Computed values

manganese gallium nitride (Mn3GaN) (P4/mmm) / r2SCAN (remark: not the ground state) / net moment 0.00 μB/atom
intermetallic Mn2RuAl3 (P4/mmm) / PBEsol+SOC / net moment 0.70 μB/atom
GdTaSbO (P4/nmm) / r2SCAN / net moment 1.70 μB/atom
intermetallic CoNi2Ga (P4/mmm), -3% [001] uniaxial strain, lateral dimensions fixed / r2SCAN / net moment 0.54 μB/atom
intermetallic Ti2FeAl3 (R-3m) / PBEsol / net moment 0.21 μB/atom
intermetallic CuNi2Co3 (P4/mmm), with the lattice vectors of PtNi2Co3 / vdW-DF-cx / net moment 1.08 μB/atom
intermetallic Cr2FeAl (Pmmm), biaxially strained by +2.4% in the (001) plane / r2SCAN / net moment 0.38 μB/atom
MgRuAl (Pmmm) / LDA / net moment 0.01 μB/atom
GdPdZn2Al (Imm2) / BEEF-vdW / net moment 1.42 μB/atom
intermetallic Ti2Ru (P-3m1) / PBEsol+SOC / net moment 0.29 μB/atom
intermetallic RhNiAg4 (Pmmm), with the lattice vectors of RhPdAg4 / r2SCAN / net moment 0.21 μB/atom
vanadium telluride (VTe2) (P-3m1) / rVV10+SOC / net moment 0.40 μB/atom
silver manganese indium sulfide (AgMnInS3) (P1), biaxially strained by +2% in the (001) plane / HSE06 / net moment 0.00 μB/atom
intermetallic YTiAg4 (Cmmm) / HSE12s (remark: doubtful: the cells may be in different spin or electronic states, so their differences needn't come from the stated change) / net moment 0.20 μB/atom
intermetallic AgNi2Ga (P4/mmm), with the lattice vectors of PdNi2Ga / PBEsol / net moment 0.00 μB/atom
HfMnAu4 (P4/mmm), at 8 GPa / HSE12s / net moment 0.74 μB/atom
intermetallic VFeCoSn (F-43m) / r2SCAN (remark: doubtful) / net moment 0.52 μB/atom
intermetallic MnCo3 (Pm-3m) / r2SCAN+SOC / net moment 2.24 μB/atom; vs experiment: Co0.75Mn0.25 (alloy, Fm-3m): saturation moment per atom = 0.5 μB (magnetisation)
cerium copper silicide (CeCuSi) (P63/mmc) / PBEsol+U / net moment 0.29 μB/atom; vs experiment: net moment = 0.4 μB/atom (roughly, extrapolated to zero field, at 4.2 K, by high-field magnetisation, on a powder)
intermetallic Zr3TiAu4Al4 (C2/m) / PBEsol / net moment 0.02 μB/atom
orthorhombic CuGeO3, uniaxial [010] strain of -1% / rVV10 (remark: not the ground state) / net moment 0.20 μB/atom
AuO2F6 (P-1), at 4 GPa / PBEsol+SOC / net moment 0.11 μB/atom
CuAu-I-type MnPd / v2-sregTM / net moment 0.00 μB/atom
intermetallic Zr2VFe3 (R-3m), at 8 GPa / r2SCAN (remark: doubtful) / net moment 0.61 μB/atom